Computed values

When La4SnSbTe2 in P2/m is calculated with r2SCAN+SOC, the density of states within about 0.2 eV of the Fermi level is 0.327 states/eV per atom. When NiCr in No. 123 is calculated with GGA-PBEsol, the density of states within about 0.4 eV of the Fermi level is 1.131 states/eV per atom, the largest spin moment on one atom is 0.928 μB, the magnetocrystalline anisotropy (positive for an easy axis) is 0.011 meV/atom, the magnetocrystalline anisotropy per volume (positive for an easy axis) is 0.169 MJ/m³ and the orbital moment of the most magnetic element is -0.005 μB. We ran rVV10 on RhCuF6 in C2/m (C2/m order with 100% unlike pairs) and found that its density of states within about 0.4 eV of the Fermi level is 0.590 states/eV per atom, its spin polarisation near the Fermi level is -78.52 % and its largest spin moment on one atom is 0.764 μB. When LiGaO₂ (lithium gallate) in No. 166 is calculated with MS2, the theoretical band gap is 3.0 eV. Experiment gives LiGaO2 (Pna21) a band gap of 5.2 eV. We ran optPBE-vdW on ZrHfSeTe₅ in No. 6 and found that its density of states within about 0.2 eV of the Fermi level is 0.302 states/eV per atom. We ran HSE06+D3 on Ge₂S₃H₂ in No. 148 (external pressure of 3 GPa) and found that its change in volume is -16.84 %. When C12H8Br2AuN4 in P-1 (at 10 GPa) is calculated with r2SCAN+D3(BJ) (remark: doubtful: the average over energy may be far from the value at the Fermi level itself, and can even change the other way), the density of states within about 0.4 eV of the Fermi level is 0.101 states/eV per atom. When Zr4HfAlN6 in C2/m (-0.5% biaxial strain in the (001) plane) is calculated with GGA-PBEsol, the theoretical band gap is 0.0 eV. When MoW₂Si₂ in No. 127 is calculated with r²SCAN, the bulk modulus is 260 GPa. We ran GGA-PBEsol on AuAgCs₂Te₂ in No. 187 and found that its volume is 36 Å³ per atom. When InB₂NSb₂ in No. 156 is calculated with GGA-PBEsol, the lowest optical phonon at the zone centre (negative if imaginary) is 62.27 cm⁻¹. We ran HISS on Cu₃Ti₂ in No. 139 (+0.5% (001) biaxial strain) (remark: doubtful: the k-mesh, or the interpolation on it, may be too coarse) and found that its net moment is 0.4 μB per atom. When Ga₃In₂P₄Sb in No. 8 is calculated with GGA-PBEsol, the hole mass (harmonic mean over directions) is 0.121 m_e. We ran HSE on Lu₂MgSiO₆ in No. 148 (remark: doubtful) and found that its hole mass (harmonic mean over directions) is 0.948 m_e. When VRb₃SeTe₃ in No. 160 is calculated with r²SCAN, the energy of formation is -1.0 eV per atom. We ran DFT-LDA on MgRb₂H₄ in No. 139 and found that its volume is 16 Å³ per atom. When Nb₂TaHfS₈ in No. 12 is calculated with r²SCAN, the density of states within about 0.4 eV of the Fermi level is 0.356 states/eV per atom. We ran PET-OMAD-S (machine-learned potential) on AlGa₃BN₅ in No. 160 and found that its elastic constant C44 is 92.12 GPa, its Poisson's ratio (Hill average) is 0.326, its Vickers hardness (empirical estimate) is 12.19 GPa, its longitudinal speed of sound in a polycrystal is 7.742 km/s, its transverse speed of sound in a polycrystal is 3.937 km/s and its elastic Debye temperature is 607.6 K. We ran LAK on Sn₂ZnMg₃Si₂O₁₂ in No. 1 (remark: doubtful: the cell isn't fully relaxed) and found that its mean electron mass is 0.39 electron masses. When Zr5SSe9 in P3m1 (at 3 GPa) is calculated with r2SCAN+rVV10, the volume is 24 Å³ per atom. When MnPbBaO₄ in No. 107 is calculated with GGA-PBEsol (remark: doubtful: it relaxed to a cell whose proportions differ from the given one's by over 8%), the hole mass (harmonic mean over directions) is 0.964 m_e, the highest zone-centre vibration of the computed cell is 706.1 cm⁻¹ and the largest spin moment on one atom is 2.353 μB. We ran HSE on BaGa2Se2Te2 in Cccm and found that its transverse speed of sound in a polycrystal is 1.697 km/s and its elastic Debye temperature is 175.0 K. We ran GGA-PBEsol on Rh₆Hf₂C in No. 225 (remark: without LO-TO splitting) and found that its top optical phonon is 602 cm⁻¹. When In3Sb2As in I4/mmm is calculated with WC, the density of states within about 0.2 eV of the Fermi level is 0.578 states/eV per atom. When SiP (silicon phosphide) in No. 58 (external pressure of 8 GPa) is calculated with r2SCAN+SOC, the volume is 16 Å³ per atom. Experimentally, SiP (Cmc21) at ambient pressure has a volume of 20.64 Å³/atom (293 K, diffraction). We ran r²SCAN on CdGeP₂ (cadmium germanium phosphide) in No. 115 and found that its energy of formation is -0.1 eV per atom. When CdGeP2 (I-42d) is measured, the formation enthalpy is -97.2 kJ/mol. We ran GGA-PBEsol on Ni₉FeZr₂ in No. 123 (remark: without LO-TO splitting) and found that its top optical phonon is 275 cm⁻¹. We ran r²SCAN on Ti3Nb2C4 in C2/m (-2.4% biaxial strain in the (010) plane) and found that its longest distance from Nb to its first shell of neighbours is 2.184 Å and its strain normal to the (010) plane is 1.301 %. When YGeTeO6 in P312 is calculated with MACE-MPA-0 (machine-learned potential) (remark: without LO-TO splitting), the top optical phonon is 597 cm⁻¹. When InLaRb₂O₄ in No. 10 is calculated with r²SCAN, the mean electron mass is 0.34 electron masses. We ran PET-MAD-S 1.6 (machine-learned potential) on ordered Ta₀.₅Nb₀.₅P in No. 7 and found that its volume is 16 Å³ per atom. When Pt6GeSi2 in Fmmm is calculated with r²SCAN, the longest distance from Si to its first shell of neighbours is 2.486 Å.